crystal  symmetry  case  theory  remark  result  experimental value
PbBrI  P3m1  -  HSE06@PBE  -  calculated smallest direct gap 3.077 eV  -
ordered Zr₀.₅Ti₀.₅Cu  Amm2  -  PET-OMAD-S (machine-learned potential)  -  shear modulus (Hill average) 25.35 GPa; Young's modulus (Hill average) 71.17 GPa; Poisson's ratio (Hill average) 0.404; longitudinal speed of sound in a polycrystal 4.674 km/s; transverse speed of sound in a polycrystal 1.880 km/s; elastic Debye temperature 254.8 K  -
AuCuSn₂  P3̄m1  under uniaxial strain of -3.6% in the [0001] direction  DFT (PBEsol)  -  lattice constant a 4.276 Å; lattice constant c 5.044 Å; density 10.35 g/cm³; mean distance to the nearest neighbour 2.624 Å; shortest distance from Sn to its first shell of neighbours 2.726 Å; longest distance from Sn to its first shell of neighbours 2.821 Å  unstrained AuCuSn2 (P-3m1): a = 4.26, c = 5.269 Å (single crystal, X-ray diffraction)
Nb4CN3  P-3m1  -2.4% biaxial strain in the (11-20) plane  DFT (LDA)  -  calculated band gap 0.00 eV  -
BAl₆PAs₆  Imm2  -  DFT (PBE)  -  hole mass (harmonic mean over directions) 0.282 m_e  -
CaMgB8  Pmn21  -1% biaxial strain in the (001) plane  DFT (PBE)  -  volume 9.3 Å³ per atom  -
TaMoCo₂  Cmmm  shear strain of +1.2% between the [001] and [100] directions  PET-OMat-S (machine-learned potential)  without LO-TO splitting  highest zone-center phonon 242 cm⁻¹  -
GaP  -  cell parameters taken from AlP  PBE+D4  -  mean electronic relative permittivity 10.64; long-wavelength refractive index (mean over directions) 3.261; birefringence (extraordinary less ordinary index) 0.000  unstrained GaP (cubic, F-43m): electronic permittivity 9.1; unstrained GaP (zincblende, F-43m): refractive index 3.45 (298 K)
RbAuSe  Cmcm  ε_biax = +1.6% in the (100) plane  DFT (PBEsol)  -  calculated smallest direct gap 1.897 eV  -
L12 PdFe₃  -  -  DFT (PBEsol)  -  lowest optical phonon at the zone centre (negative if imaginary) 148.3 cm⁻¹  -
InGa₂Sb₃  P3m1  -  DFT (PBEsol)  -  formation energy -0.08 eV per atom  -
PbZrO₂Se  P4/mmm  at 7.5 GPa  GLLB-SC  -  electron effective mass 0.15 electron masses  -
RbK₅Cl₆  C2/m  -  DFT (PBEsol)  -  calculated band gap 5.04 eV  -
VNiSi  F-43m  +4.5% biaxial strain in the (111) plane, other dimensions held  DFT (PBE)  -  magnetic moment 0.32 μB per atom  -
CrTiN₂  P4/mmm  -  DFT (PBE)  -  density 5.732 g/cm³; mean distance to the nearest neighbour 2.091 Å; lattice constant a 2.976 Å; lattice constant c 4.182 Å; mean distance from the Ti site to its 6 nearest neighbours 2.100 Å  -
SnCSi₆  P4̄2m  -  DFT (PBE)  doubtful  shear modulus (Hill average) 45.63 GPa; Young's modulus (Hill average) 117.1 GPa; elastic constant C11 143.9 GPa; elastic constant C12 70.83 GPa; elastic constant C13 61.13 GPa; elastic constant C33 139.0 GPa  -
wurtzite InN  P63mc  -  DFT (PBE)  without LO-TO splitting  highest zone-center phonon 539 cm⁻¹  InN (F-43m): highest zone-centre phonon 457 cm⁻¹ (film, Raman scattering)
MoCrS₂Se₂  P3m1  ε_biax = -2.4% in the (0001) plane  rev-vdW-DF2  -  electron effective mass 1.50 electron masses  -
In₂GaSe₄  -  two-dimensional structure, isotropic in-plane strain of +3%  SevenNet-l3i5 (machine-learned potential)  -  energy relative to the unstrained cell 9.330 meV/atom; mean in-plane stress, positive in tension 2.259 N/m  -
HfZr₂CN₂  Imm2  shear strain of +3.6% between the [001] and [100] directions  DFT (PBE)  -  mean distance to the nearest neighbour 2.259 Å; shortest distance from Hf to its first shell of neighbours 2.245 Å; longest distance from Hf to its first shell of neighbours 2.361 Å  -
alpha-BeO  -  ε_biax = +1% in the (0001) plane  DFT (LDA)  -  volume 6.7 Å³ per atom  unstrained BeO (P63mc): volume 6.90 Å³/atom (diffraction)
TiSn₂S₃Se₃  -  two-dimensional structure  HSEsol  -  calculated band gap 0.84 eV  -
trirutile MgTa₂O₆  -  -  HSE06@PBE  -  calculated smallest direct gap 4.814 eV  optical gap 4.28 eV (at an unstated temperature, from the absorption edge in transmission, on a single crystal)
4H-SnS₂  -  -  LAK  -  calculated band gap 1.68 eV  band gap 2.22 eV (4-layer polytype, optical absorption)
BiSb₃Se₂Te₄  -  two-dimensional structure  DFT (PBE)  -  ionization energy 5.11 eV  -
CuNb  Pm-3m  -  DFT (PBEsol)  -  mean Fermi velocity 4.165 10⁵ m/s  -
LuMnHg₂  P4/mmm  -  DFT (PBEsol)  -  lattice constant a 3.432 Å; lattice constant c 6.814 Å; density 13.06 g/cm³; mean distance to the nearest neighbour 2.916 Å; shortest distance from Mn to its first shell of neighbours 2.863 Å; longest distance from Mn to its first shell of neighbours 2.863 Å  -
half-Heusler LiMgP  F-43m  -0.5% uniaxial strain along [110]  DFT (PBEsol)  -  calculated band gap 1.37 eV  unstrained LiMgP (F-43m): optical gap 2.43 eV (taken as a direct gap, at an unstated temperature)
Ga₄SiO₈  C2/m  at 1.5 GPa  mBJ  -  electron effective mass 0.39 electron masses  -
Sr₃Al₂Sn₂  Immm  -  DFT (PBEsol)  -  lattice constant a 4.461 Å; lattice constant b 4.887 Å; lattice constant c 19.82 Å; density 4.260 g/cm³; mean distance to the nearest neighbour 2.973 Å; shortest distance from Sn to its first shell of neighbours 2.711 Å  a = 4.465, b = 4.944, c = 19.795 Å (diffraction, on the paper's own axes)
HfSnO₄  Cmmm  ε_biax = +1.6% in the (010) plane  GW (G₀W₀@PBE)  -  calculated smallest direct gap 3.663 eV  -
NaSb  P4/mmm  ε_biax = +1% in the (001) plane  WC  -  density of states within about 0.2 eV of the Fermi level 0.323 states/eV per atom; mean Fermi velocity 11.51 10⁵ m/s  -